12H-Na2Ba6Cr2Ru2O17: theory against experiment

Volume: calculated: DFT-r2SCAN 15.07 Å³/atom | experiment: 15.05 Å³/atom (diffraction)